1. Ni2GaSi (nickel gallium silicide) [P4/mmm]: PBEsol (remark: without LO-TO splitting) ω_max(Γ) 340 cm^-1
2. TiNbAl2 intermetallic [P4/mmm]: MS0 average DOS within approximately ±0.4 eV of the Fermi level 0.570 states/eV per atom
3. Fe2Ir9Rh [P4/mmm]: PBEsol average DOS within approximately ±0.4 eV of the Fermi level 1.133 states/eV per atom, spin polarization around the Fermi energy 5.20 %, maximum local spin moment 1.003 μ_B
4. AuCu3In intermetallic [Imma]: r2SCAN ΔEf -0.04 eV per atom
5. KLiCu2Cl4 [I222], neutral Cl vacancy, 32-atom cell: MS1 total magnetization of the cell 0.999 μ_B
6. GaAl3As2Sb2 [P-4m2], neutral antimony on the gallium site, 32-atom cell: r2SCAN total magnetization of the cell 0.000 μ_B, maximum local spin moment 0.000 μ_B
7. Sn2TiO4 (tin titanium oxide) [P42/mbc], manganese atom occupying a tin lattice site, 1 in 8: LDA+U theoretical largest eigenvalue gap in the neighborhood of the Fermi level 1.387 eV, theoretical HOMO-LUMO gap 1.387 eV [lab value: undoped Sn2TiO4 (P42/mbc): band gap = 1.5 eV (powder, surface photovoltage spectroscopy)]
8. Ti3Se4 (titanium selenide) [C2/m], (0 1 0) facet, 6.9 Å film: r2SCAN average DOS within approximately ±0.2 eV of the Fermi level 0.812 states/eV per atom